Computed values

formula  symmetry  theory  result  experiment
LaS  No. 194  r²SCAN+rVV10  volume 26 Å³ per atom  LaS (Fm-3m): volume = 24.24 Å³/atom (diffraction)
CdLi2P4O12  No. 62  HSE06  computed band gap 6.7 eV  -
SnMn5O8  No. 5  r²SCAN+U  shear modulus 48.4 GPa; Young's modulus 131 GPa; Poisson ratio 0.35; density 5.22 g/cm³; hydrostatic bulk modulus 142 GPa; universal anisotropy index 0.66  -
NbRuBa2O6  No. 225  r2SCAN  highest NQR line (O) 1.05 MHz  -
RbMoO6I  No. 33  r2SCAN  electrons per atom (filled shells, Rb 4p) 6.0; band centre from the valence band top (filled shells, Rb 4p) -8.38 eV; electrons per atom (filled shells, Mo 4d) 3.4; band centre from the valence band top (filled shells, Mo 4d) -3.93 eV; electrons per atom (filled shells, I 5p) 2.2; band centre from the valence band top (filled shells, I 5p) -4.97 eV  -
Au5PtMg6  No. 71  r2SCAN  states at Fermi level with spin-orbit coupling 0.30 per eV per atom  -
Fe2BiBa3O9  No. 164  r²SCAN+U  states at Fermi level with spin-orbit coupling 0.07 per eV per atom  -
NaC3O3N3H3Cl  P63/mmc  r2SCAN  r2SCAN gap without the coupling 4.75 eV  -
C4H10N4Na2O7  P-1  HSE06  computed least direct gap 4.35 eV; computed band gap with spin-orbit coupling 4.35 eV  -
Ga3CuCa4  No. 25  r2SCAN  colour CIELAB (L*) 79; colour CIELAB (a*) 4; colour CIELAB (b*) 5; colour CIELAB (C*) 6  -
ZnCa2Ba2  No. 139  r2SCAN  plasma frequency 2.90 eV; rms Fermi velocity 4.30 ×10⁵ m/s; resistivity times mean free path 26.5 ×10⁻¹⁶ Ω m²; lowest plasma frequency 2.00 eV; highest plasma frequency 3.26 eV; resistivity times mean free path along best axis 21.0 ×10⁻¹⁶ Ω m²  -
Sr2IBrF2  No. 99  r²SCAN+rVV10  mean electron mass 0.52 electron masses  -
ZnRhZr  No. 189  r2SCAN  resistivity times mean free path along worst axis 18.8 ×10⁻¹⁶ Ω m²  -
Ni9CrTi2  No. 123  r2SCAN  states at the Fermi level 0.72 per eV per atom  -
SrNiIrO6  P312  HSE06  sizes of the largest moments within atomic spheres (Ir) 1.16 μB; sizes of the largest moments within atomic spheres (O) 0.21 μB  -
Al(TeO3)F  P21/c  r2SCAN  energy above hull 0.0 meV/atom; cohesive energy 4.89 eV/atom; density 5.04 g/cm³; formation energy with spin-orbit coupling -2.334 eV/atom  -